DFT results

We ran DD-PBE0 on TiGeO4 (P21212) and found that its calculated maximum gap around the Fermi energy is 3.858 eV and its calculated ε(lowest unoccupied) − ε(highest occupied) is 3.858 eV.
When a neutral Mg vacancy in K2MgSnTe4 (I-42m) (32-atom cell) is calculated with LDA, the calculated maximum gap around the Fermi energy is 0.874 eV and the calculated ε(lowest unoccupied) − ε(highest occupied) is 0.000 eV.
When SrSiO3 (Pm-3m) is calculated with HSEsol, the calculated maximum gap around the Fermi energy is 4.744 eV and the calculated ε(lowest unoccupied) − ε(highest occupied) is 4.744 eV.
We ran TASK on MgGa2SnAs4 (I-42m) and found that its calculated maximum gap around the Fermi energy is 1.376 eV and its calculated ε(lowest unoccupied) − ε(highest occupied) is 1.376 eV.
When germanium replacing gallium (Ge_Ga) in GaAl5As6 (P-4m2) (1 in 4) is calculated with PBEsol, the calculated maximum gap around the Fermi energy is 0.832 eV and the calculated ε(lowest unoccupied) − ε(highest occupied) is 0.000 eV.
When neutral interstitial hydrogen (H_i) in CsNaPbF6 (P312) (27-atom cell) is calculated with GW (G0W0 from r2SCAN) (remark: doubtful), the calculated maximum gap around the Fermi energy is 3.841 eV.
We ran HSE06 on Sn3F8 (P21/c) and found that its calculated maximum gap around the Fermi energy is 4.467 eV and its calculated ε(lowest unoccupied) − ε(highest occupied) is 4.467 eV.
Experiment gives undoped InS (Pnnm) a band gap of 1.9 eV (single crystal, 300 K, optical measurements). We ran PBEsol on germanium replacing sulfur (Ge_S) in InS (Pnnm) (1 in 16) (remark: doubtful: it relaxed to a cell whose proportions differ from the given one's by over 8%) and found that its calculated maximum gap around the Fermi energy is 0.865 eV and its calculated ε(lowest unoccupied) − ε(highest occupied) is 0.865 eV.
When Nb substituting for In in CdIn2O4 (I41/amd) (1 in 8) is calculated with AM05 (remark: doubtful: the moment doesn't fit the electron count, so bands are partly filled on this k-mesh), the calculated maximum gap around the Fermi energy is 1.062 eV and the calculated ε(lowest unoccupied) − ε(highest occupied) is 0.000 eV.
Experiment gives undoped LiO (P63/mmc) an optical gap of 3.0 eV (powder, 295 K, UV/Vis diffuse reflectance). We ran PBEsol+D3(BJ) on gold replacing lithium (Au_Li) (site 2 of 2) in hexagonal LiO (2.78% Au) and found that its calculated maximum gap around the Fermi energy is 2.067 eV and its calculated ε(lowest unoccupied) − ε(highest occupied) is 2.067 eV.
Measurements on BaMoO4 (I41/a) find a band gap of 4.43 eV (Urbach fit of absorption edge). When scheelite-type BaMoO4 (I41/a) is calculated with DD-RSH-CAM, the calculated maximum gap around the Fermi energy is 7.335 eV and the calculated ε(lowest unoccupied) − ε(highest occupied) is 7.335 eV.
We ran HSE06 on titanium replacing lanthanum (Ti_La) in LaCu3S3 (R-3) (1 in 4) and found that its calculated maximum gap around the Fermi energy is 1.747 eV, its calculated ε(lowest unoccupied) − ε(highest occupied) is 1.747 eV, its total spin magnetic moment of the cell is 1 μ_B and its largest on-site spin moment is 0.937 μ_B.
When InGaAlN3 (P3m1) is calculated with PBE0@PBE, the calculated maximum gap around the Fermi energy is 2.599 eV and the calculated ε(lowest unoccupied) − ε(highest occupied) is 2.599 eV.
We ran RS-DDH on bromine replacing chlorine (Br_Cl) (3-fold site) in α-Y2NCl3 (1 in 12) and found that its calculated maximum gap around the Fermi energy is 5.613 eV and its calculated ε(lowest unoccupied) − ε(highest occupied) is 5.613 eV.
When germanium replacing arsenic (Ge_As) in ZnSiPAs (I212121) (1 in 8) is calculated with r2SCANh (remark: doubtful: the moment doesn't fit the electron count, so bands are partly filled on this k-mesh), the calculated maximum gap around the Fermi energy is 0.953 eV, the calculated ε(lowest unoccupied) − ε(highest occupied) is 0.000 eV, the total spin magnetic moment of the cell is 0.750 μ_B and the largest on-site spin moment is 0.171 μ_B.
When neutral interstitial hydrogen (H_i) in H2HgNCl (Pmma) (40-atom cell) is calculated with HISS, the calculated maximum gap around the Fermi energy is 1.994 eV, the calculated ε(lowest unoccupied) − ε(highest occupied) is 1.337 eV, the total spin magnetic moment of the cell is 1 μ_B and the largest on-site spin moment is 0.213 μ_B.
When the neutral selenium vacancy (V_Se) (site 1 of 3) in Ga8TeSe3S4 (Pm) (32-atom cell) is calculated with optPBE-vdW, the calculated maximum gap around the Fermi energy is 0.220 eV and the calculated ε(lowest unoccupied) − ε(highest occupied) is 0.220 eV.
We ran HSE06 on the neutral gallium vacancy (V_Ga) (site 1 of 4) in Ga4Al4P7As (R3m) (48-atom cell) and found that its calculated maximum gap around the Fermi energy is 0.842 eV and its calculated ε(lowest unoccupied) − ε(highest occupied) is 0.000 eV.
When neutral interstitial hydrogen (H_i) in Zn4HfSnO8 (P2/m) (28-atom cell) is calculated with HSE06, the calculated maximum gap around the Fermi energy is 3.228 eV and the calculated ε(lowest unoccupied) − ε(highest occupied) is 0.000 eV.
When magnesium replacing barium (Mg_Ba) in Ba2LaTaO6 (R-3) (25% Mg) is calculated with DSH, the calculated maximum gap around the Fermi energy is 6.303 eV and the calculated ε(lowest unoccupied) − ε(highest occupied) is 6.303 eV.
We ran DD-RSH-CAM on antimony replacing selenium (Sb_Se) (site 4 of 5) in Sn4Ge4S3Se5 (Pm) (1 in 10) and found that its calculated maximum gap around the Fermi energy is 0.710 eV and its calculated ε(lowest unoccupied) − ε(highest occupied) is 0.000 eV.
We ran r2SCAN on cadmium replacing zinc (Cd_Zn) (site 3 of 6) in BeZn6S4Te3 (Cm) (1 in 12) and found that its calculated maximum gap around the Fermi energy is 1.486 eV and its calculated ε(lowest unoccupied) − ε(highest occupied) is 1.486 eV.
When HgTl2SnI4 (C2/m) is calculated with r2SCAN+D3(BJ)-ATM, the calculated maximum gap around the Fermi energy is 1.778 eV and the calculated ε(lowest unoccupied) − ε(highest occupied) is 1.778 eV.
When neutral antisite aluminum on the arsenic sublattice (Al_As) (site 4 of 7) in ordered AlAs0.875Sb0.125 (Cm) (32-atom cell) is calculated with AM05 (remark: doubtful: the moment doesn't fit the electron count, so bands are partly filled on this k-mesh), the calculated maximum gap around the Fermi energy is 0.428 eV and the calculated ε(lowest unoccupied) − ε(highest occupied) is 0.000 eV.